DFT results

At the r2SCAN level, Mg₄HfSiO₈ (space group F-43m, no. 216) shows a volume of 10 Å^3/atom.
In experiments on unstrained VPt3 (Pm-3m), the volume is 14.49 Å³/atom (diffraction). At the LAK level, Cu3Au-type VPt₃ (-1% axial strain in the [111] direction) shows a volume of 15 Å^3/atom.
At the HSE06 level, SnPbBe₂SeTe₃ (space group Pm, no. 6) shows an average of the 4 shortest interatomic distances from the Be site of 2.439 Å.
According to r2SCAN, RbBrF2 (space group P63/mmc) (+2.25% shear strain between [0001] and [1-100]) (remark: without LO-TO splitting) has a highest optical phonon frequency at Γ of 503 1/cm.
At the r2SCAN level, MgCd₃Te₄ (space group P3m1, no. 156) (+2% axial strain in the [1-100] direction) shows a lowest optical phonon frequency at Γ (imaginary shown as negative) of 24.15 1/cm.
At the PBEsol level, LiSr2CuSb2 (space group P-6m2) shows a Voigt–Reuss–Hill shear modulus of 33.47 GPa, a Young's modulus (Voigt–Reuss–Hill average) of 80.33 GPa, an elastic constant C11 of 106.1 GPa, an elastic constant C12 of 24.77 GPa and an elastic constant C13 of 24.14 GPa.
According to rVV10, CdI2-type SiS2 (space group P-3m1) (-1% uniaxial strain along [11-20]) has a calculated Eg of 1.2 eV.
According to r2SCAN+SOC, Cs₂RbNa₃As₂ (space group R-3m, no. 166) has an E_form of -0.4 eV atom⁻¹.
At the PBEsol level, Pb₅SnSe₃Te₃ (space group P3m1, no. 156) shows an E_form of -0.4 eV atom⁻¹.
According to MACE-MPA-0+D3(BJ) (machine-learned potential), Be2Mg2SeTe3 (space group P-4m2) has a bulk modulus B of 53 GPa.
According to HSE12, Sn₃PtS₆Se₂ (space group P3m1, no. 156) (+2.4% [11-20] uniaxial strain, lateral dimensions fixed) has a calculated Eg of 1.0 eV.
At the r2SCAN+D3(BJ) level, BiNO₂F₆ (space group Cmmm, no. 65) shows a me* of 0.98 m_e.
According to r2SCAN, IrNiCu₄ (space group P4/mmm, no. 123) has a phonon-limited in-plane resistivity ρab at 300 K of 7.918 uOhm cm, an e-ph resistivity at 300 K (I ∥ c) of 19.06 uOhm cm and an electron mean free path at 300 K of 9.612 nm.
At the HSE06 level, PbCd3Se2S2 (space group C2) shows a calculated Eg of 2.2 eV.
At the r2SCAN+D3(BJ) level, ZrSSe (space group P2₁/m, no. 11) (+0.75% biaxial strain parallel to (100)) shows a lowest optical phonon frequency at Γ (imaginary shown as negative) of 66.46 1/cm.
According to r2SCAN, CsTaO₃ (space group Cmmm, no. 65) has a volume of 15 Å^3/atom.
At the AM05 level, Zn₄Cu (space group I4/mmm, no. 139) (lattice fixed to that of Pt₄Cu) shows a N(E) within ~0.2 eV of EF of 0.292 states/eV per atom.
According to r2SCAN, TiZrGe (space group Ima2, no. 46) has a resistivity ρ at 300 K of 30 uOhm cm.
According to DD-r2SCANH, MgGa₂GeO₆ (space group R3, no. 146) (lattice fixed to that of MgGa₂SnO₆) has a calculated Eg of 5.4 eV.
At the PET-OMat-S (machine-learned potential) level, Ga₃AlSeS₅ (space group Cm, no. 8) shows a Voigt–Reuss–Hill shear modulus of 20.66 GPa, a Young's modulus (Voigt–Reuss–Hill average) of 49.62 GPa, a maximum zone-centre vibrational frequency of the computational cell of 491.0 1/cm, a ν_VRH of 0.201, a longitudinal sound speed in the polycrystalline material of 4.031 km/s and a S-wave velocity of the polycrystalline material of 2.466 km/s.
According to HSE06, LaYAuPd (space group F-43m, no. 216) (lattice fixed to that of LaYIrPd) has a N(E) within ~0.2 eV of EF of 0.614 states/eV per atom and a mean magnitude of the group velocity on the Fermi surface of 5.471 10⁵ m/s.
According to PBEsol, RbIrS₂ (space group R-3m, no. 166) (remark: without LO-TO splitting) has a highest optical phonon frequency at Γ of 342 1/cm.
At the LDA level, InGaSbP (space group P4/nmm, no. 129) (lattice fixed to that of InGaSbAs) (remark: doubtful) shows a N(E) within ~0.2 eV of EF of 0.372 states/eV per atom.
According to PBEsol+DMFT, VIr2Zn (space group P4/mmm) (-2% biaxial strain in the (001) plane) has a maximum PM-phase persistent d-shell moment of 0.257 Bohr magnetons, a max. instantaneous d moment of 1.800 Bohr magnetons and a quasiparticle mass renormalization of 1.168.